With vdW-DF-cx, we obtain for a (111)-oriented surface of cuprite Cu₂O (7.5 Å thick layer) (remark: doubtful: it includes the strain energy of another functional's geometry) a surface energy of 1.1 J/m2.
Calculations on a neutral Cl vacancy (6-fold site) in Li₆VCl₈ (Fm-3m) (30-atom simulation cell, with respect to the elemental phases) with BLYP (remark: doubtful: it includes the strain energy of another functional's geometry) yield an energy of formation of 4.6 eV.
Experimentally, undoped GeTe (R3m) has an optical gap of 0.8 eV (crystalline, approximate absorption edge, probably Burstein-shifted above the true gap). Calculations on Sb substituting for Te in rhombohedral GeTe (1 in every 16 substituted) with DFT-PBE (remark: doubtful) yield a calculated largest Eg near the Fermi energy of 0.610 eV and a calculated energy of the lowest unoccupied state relative to the highest occupied state of 0.000 eV.
With GFN1-xTB (tight binding), we obtain for SnSi₃ (C2/m) a compression modulus of 84 GPa.
Calculations on a (111)-oriented surface of L12 Fe₃Ge (6.2 Å thick layer) with DFT-PBEsol (remark: doubtful) yield a N(E) within ~0.2 eV of EF of 0.669 states/eV per atom and a spin polarization ratio near the Fermi energy of -18.85 %.
Calculations on an isolated sheet of NbMoSe₄ (Cm) (1 layer thick) with DFT-PBE (remark: doubtful: it includes the strain energy of another functional's geometry) yield a heat of formation of -0.7 eV/atom.
Calculations on a sheet of Ti2STe3 with LAK yield a calculated band gap of 0.0 eV.
Calculations on a (001)-oriented surface of β-TaNO (P2₁/c) (7.7 Å thick layer) with PBE0@PBE yield an IP of 7.9 eV.
With DFT-PBEsol, we obtain for TiMoN₂ (P-6m2) a N(E) within ~0.2 eV of EF of 0.344 states/eV per atom, a Fermi velocity averaged over the Fermi surface of 2.078 10⁵ m/s, a G_VRH of 227.5 GPa, a Young's modulus E in the Hill approximation of 555.4 GPa, an elastic tensor component C11 of 614.4 GPa and an elastic tensor component C12 of 204.5 GPa.
Calculations on the (100) surface of rutile GeO2 (P42/mnm) (8.9 Å film) with DFT-PBEsol yield a surface energy of 1.1 J/m2.
Calculations on ScBS₂O (Cc) with DFT-PBE yield a heat of formation of -1.7 eV/atom.
Calculations on Ge substituting for Al (next to 6 Al, 2 Cu and 3 Ni) in NiCuAl₃ (P3m1) (1 in every 18 substituted) with DFT-PBE yield an energy of substitution of 0.8 eV.
With hybrid DFT (HSE06), we obtain for a (001)-oriented surface of ST12 Ge (d_slab = 9.0 Å, hydrogen termination) a conduction band minimum below the vacuum level of 3.6 eV.
Calculations on Ag₂In₃ (P-3m1) with r2SCAN+D4 (remark: doubtful: it includes the strain energy of another functional's geometry) yield a heat of formation of 0.0 eV/atom.
Calculations on a (0001)-oriented surface of HfZr₃ (P6₃/mmc) (10.2 Å thick layer) with PET-MAD-S 1.6 (machine-learned potential) yield a surface energy of 1.9 J/m2.
Calculations on a neutral O vacancy (site 2 of 2) in MnCr₂O₄ (F-43m) (calculated in a cell of 28 atoms) with DFT-PBEsol yield a mean outward displacement of first-shell atoms from the defect site of -0.097 angstrom and a largest displacement of a host atom of 0.283 angstrom.
With DFT-PBE, we obtain for neutral C on the P site in Nb₄BCP₂ (P-3m1) (calculated in a cell of 32 atoms) a N(E) within ~0.4 eV of EF of 0.262 states/eV per atom.
Calculations on the (100) surface of Fe2Ni (C2/m) (18.4 Å film) with DFT-PBEsol yield a net spin moment of 1.9 μB per atom.
With DFT-PBEsol, we obtain for the (001) surface of Li2HOI (Pnma) (6.5 Å film) a calculated direct band gap of 4.021 eV.
Calculations on a neutral Mg vacancy in rocksalt MgSe (calculated in a cell of 32 atoms) with DFT (r2SCAN) yield a mean outward displacement of first-shell atoms from the defect site of 0.064 angstrom and a largest displacement of a host atom of 0.064 angstrom.
With MACE-MPA-0 (machine-learned potential), we obtain for TiSn₂O₆ (C2) a heat of formation of -2.2 eV/atom.
Calculations on In2AlP3 (I-4m2) with DFT-PBEsol yield a unit cell dimension a of 4.056 angstrom and a length of lattice vector c of 17.22 angstrom.
Calculations on a thin film exposing the (0001) face of LaAl₃ (approximately 9 Å thick) with DFT-PBEsol yield a unit cell dimension a of 6.603 angstrom, a mean nearest-neighbour (NN) spacing of 2.850 angstrom and a distance between the outermost atomic planes of 6.786 angstrom.
With DFT-PBE, we obtain for Zr₂CN (R-3m) a N(E) within ~0.4 eV of EF of 0.253 states/eV per atom.
Experimentally, AgGaS2 (I-42d) has a band gap of 2.7 eV (300 K, thermal gap). Calculations on chalcopyrite AgGaS2 (I-42d) with DFT (r2SCAN) yield a calculated largest Eg near the Fermi energy of 1.569 eV and a calculated energy of the lowest unoccupied state relative to the highest occupied state of 1.569 eV.
With revPBE, we obtain for a (100)-oriented surface of TiNiSi₂ (Pmn2₁) (5.7 Å thick layer) a N(E) within ~0.2 eV of EF of 0.720 states/eV per atom.
Calculations on a (10-10)-oriented surface of ScAlN₂ (R-3m) (5.3 Å thick layer) with DFT-PBEsol yield a surface energy of 2.7 J/m2.
Calculations on MgZn₄SSe₄ (R3m) with BLYP yield a hole conductivity effective mass (directional harmonic mean) of 0.327 mₑ.
With MACE-MPA-0 (machine-learned potential), we obtain for the (010) surface of Zn4S3Se (Cm) (5.9 Å film) a surface energy of 0.4 J/m2.
Experimentally, the (110) surface of TiO2 (P42/mnm) has an ionisation energy of 8.2 eV ((110) face). With DFT-PBE, we obtain for a (110)-oriented surface of rutile TiO₂ (P4₂/mnm) (12.9 Å thick layer) an IP of 7.4 eV.
With DFT-PBEsol, we obtain for a (110)-oriented surface of face-centered cubic Ni (9.8 Å thick layer) a mean nearest-neighbour (NN) spacing of 2.382 angstrom, a z_max − z_min of the slab's atomic positions of 8.368 angstrom and a closest atom–atom distance of 2.353 angstrom.
Calculations on an isolated sheet of NbS₂ (R-3m) (2 layers thick) with PBE+D3(BJ) yield a cleavage energy of 0.5 J/m2.